formula	symmetry	case	theory	remark	volume per atom [Å³ per atom]	lab value
SnMgP$_2$O$_8$	C2/m	-	r²SCAN	-	11.3	-
MgZn6S6Se	R3m	+2% biaxial strain in the (0001) plane	r²SCAN	-	21.0	-
C$_4$H$_5$BrClN$_3$	P-1	(001)-plane biaxial strain: +3%	PET-OMAD-S+D3(BJ) (machine-learned potential)	-	11.6	unstrained C4H5BrClN3 (P-1): volume 11.97 Å³/atom (158 K, diffraction)
C$_{16}$H$_{11}$N$_3$	P-1	under 1 GPa pressure	HSE06+D3	-	9.1	C16H11N3 (P-1) at ambient pressure: volume 9.89 Å³/atom (293 K, diffraction)
Mo$_5$WN$_3$	P3m1	(0001)-plane biaxial strain: +3%	r²SCAN	-	12.4	-
Zr$_2$Al$_2$Se$_3$S$_3$	Pm	-	HSE06	-	21.3	-
PICl$_6$	P-42$_1$m	-	r2SCAN+D3(BJ)	-	30.2	-
Mn$_7$CaO$_{12}$	Im-3	-	PBEsol	not the ground state	9.8	Mn7CaO12 (R-3): volume 10.01 Å³/atom (250 K, diffraction)
SrAu2GaAl	I-4m2	-	PBEsol	-	21.1	-
Nb$_5$TaP$_6$	Amm2	-	PBEsol	-	15.6	-
Zn$_8$HgCdSe$_6$Te$_4$	C2	-	HSE06	-	26.5	-
Al$_4$CuIr$_3$	I4/mmm	50% unlike-species pairs, I4/mmm ordering	r²SCAN	-	13.4	-